* CrVO4-type PVO4 (Cmcm), -2.4% uniaxial deformation along [100]: PBEsol0 (remark: not the ground state) largest atomic spin magnetic moment 1.534 μ_B; vs measured: unstrained PVO4 (Cmcm): ordered moment = 0.8 μB (for V, 2 K, neutron powder diffraction)
* Y4AgHg2Ga (R-3m): r2SCAN meta-GGA heat of formation -0.55 eV per atom